With r2SCAN with spin-orbit coupling, we obtain for MgZn2BeTe4 [I-4] a r2SCAN+SOC band gap of 2.16 eV.
Calculations on half-Heusler TaRuSb with r2SCAN with spin-orbit coupling yield a r2SCAN+SOC band gap of 0.83 eV.
Calculations on orthorhombic Ba<sub>2</sub>Lu<sub>2</sub>S<sub>5</sub> (barium lutetium sulfide) [Amm2] with r2SCAN with spin-orbit coupling yield a r2SCAN+SOC band gap of 1.17 eV.
In the lab, RbCu2VS4 (Ama2) shows a band gap of 1.45 eV (optical measurement). With r2SCAN with spin-orbit coupling, we obtain for orthorhombic RbCu<sub>2</sub>VS<sub>4</sub> (rubidium copper vanadium sulfide) [Ama2] a r2SCAN+SOC band gap of 1.26 eV.
Calculations on tetragonal zircon bismuth vanadium tetraoxide with r2SCAN with spin-orbit coupling yield a r2SCAN+SOC band gap of 2.60 eV.
Calculations on BaIn2Te4 [I422] with r2SCAN with spin-orbit coupling yield a r2SCAN+SOC band gap of 0.98 eV.